Computed values

alpha-Sr2V2O7 (P-1) by HSE06 hybrid DFT => calculated least direct gap 5.10 eV, calculated band gap with spin-orbit coupling 5.06 eV; vs experimental value: band gap = 2.97 eV (powder, UV-visible absorption edge)
monoclinic SnPO4 (P21/c) by HSE06 hybrid DFT => calculated band gap 4.78 eV
Ho2Fe3Si5 (P4/mnc) by r2SCAN meta-GGA => states at the Fermi level 0.30 per eV per atom
monoclinic NaSr2SbBr8 (P2/m) by r²SCAN+rVV10 => distance to the next valence band 0.48 eV
monoclinic FrK4H5 (C2/m) by r²SCAN+rVV10 shifted to the HSE06 gap => onset of direct absorption at 1 per μm 3.82 eV, calculated onset above band gap 0.09 eV, onset of direct absorption at 10 per μm 4.07 eV, direct absorption at 589 nm 0.00 per μm, efficiency of an ideal solar cell 0.5 μm thick by direct absorption 0.2 %
orthorhombic CaIrAl (Pbcm) by r2SCAN meta-GGA => elastic constant (C11) 120 GPa, elastic constant (C12) 72.2 GPa, elastic constant (C13) 47.3 GPa, elastic constant (C22) 122 GPa, elastic constant (C23) 74.3 GPa, elastic constant (C33) 137 GPa
monoclinic K2Mg2Se2S (C2/m) by r²SCAN+rVV10 => quadrupole coupling size (Mg) 5.16 MHz, highest NQR line (Mg) 1.48 MHz, field gradient Vzz (Se) -4.11 ×10²¹ V/m², field gradient's asymmetry (Se) 0.44, field gradient Vzz (S) 4.68 ×10²¹ V/m², field gradient's asymmetry (S) 0.45
trigonal YPdPt2Ga2 (P-3m1) by r2SCAN meta-GGA => permittivity at 633 nm (ε1) -5.8, permittivity at 633 nm (ε2) 13